Calculated properties

According to r2SCAN, Pd2B (Pnnm) (+1% uniaxial strain along [001]) has an a-axis length of 4.698 Å, a unit cell dimension b of 5.115 Å, a lattice parameter c of 3.178 Å, a ρ of 9.726 g/cm³, a mean nearest-neighbor separation of 2.116 Å and a distance from palladium to the closest atom in its first coordination shell of 2.116 Å. When Pd2B (Pnnm) is measured, a = 4.692, b = 5.127, c = 3.11 Å (diffraction, on the paper's own axes). When unstrained Pd2B (anti-CaCl2 type, Pnnm) is measured, the density is 9.93 g/cm³ (calculated from lattice constants, X-ray). According to SevenNet-l3i5 (machine-learned potential), InSbTe4 (C2/m) has a G_H of 7.40 GPa, a Hill Young's modulus E_H of 20.81 GPa, a Poisson's ratio (Hill) of 0.406, a polycrystalline P-wave velocity of 2.682 km s⁻¹, a transverse elastic wave velocity in the polycrystal of 1.068 km s⁻¹ and a Debye temperature derived from elastic moduli of 113.6 K.